Calculated properties

HfTiFe3As2 [R3m] was studied in LDA (VWN), where its theoretical smallest direct gap equals 0.783 eV. rhombohedral Al1 Co1 Cr3 Se8 Zn1 [R3m] was studied in r2SCAN (remark: not the ground state), where its largest spin moment on one atom equals 3.162 μB. As measured, Cu1 F1 Se1 Sr1 (P4/nmm) has an optical gap of 2.8 eV (at an unstated temperature, by optical transmission, on a film). tetragonal Cu1 F1 Se1 Sr1 [P4/nmm] was studied in mTASK, where its theoretical smallest direct gap equals 2.952 eV. Within TASK, LaClAt2 [R3m] is found to have a theoretical smallest direct gap of 2.857 eV.